First-principles data

V2O3(SO4)2 (C2/c) / r²SCAN+rVV10 / theoretical band-gap energy: 2.35 eV
nickelskutterudite (NiAs$_{3}$) (Im-3) / DFT-r2SCAN / theoretical band-gap energy: 0.00 eV
Cu2InAlTe4 (I-4) / HSE06+D3 / theoretical band-gap energy: 1.75 eV
In3GaP4 (P-43m) / DFT-r2SCAN / theoretical band-gap energy: 1.22 eV; vs experiment: In0.75Ga0.25P (P63mc): band gap = 1.6 eV (nanostructure, 10 K, photoluminescence assigned to band-to-band emission)
rock-salt columbium carbide / DFT-r2SCAN / theoretical band-gap energy: 0.00 eV; vs experiment: band gap = 0 eV (a metal, no gap)
Rb$_{2}$HfO$_{3}$ (Cmcm) / DFT-HSE06 / theoretical band-gap energy: 5.05 eV
Li2TaN2F (Pmmn) / DFT-HSE06 / theoretical band-gap energy: 2.66 eV
silicon(II) sulfide (Cmc2$_{1}$) / rev-vdW-DF2 / theoretical band-gap energy: 0.35 eV
full-Heusler Sr$_{2}$AuBi / DFT-HSE06 / theoretical band-gap energy: 0.65 eV
CsEr$_{2}$Cu$_{3}$Se$_{5}$ (Cmcm) / HSEsol (remark: 4f levels left out) / theoretical band-gap energy: 2.02 eV
TiAuAl (P6$_{3}$/mmc) / DFT-r2SCAN / theoretical band-gap energy: 0.00 eV
n = 2 Ruddlesden–Popper Sr$_{3}$Ti$_{2}$O$_{7}$ / G0W0 with spin-orbit coupling / theoretical band-gap energy: 3.89 eV; vs experiment: band gap = 3.44 eV (powder, 295 K, diffuse reflectance)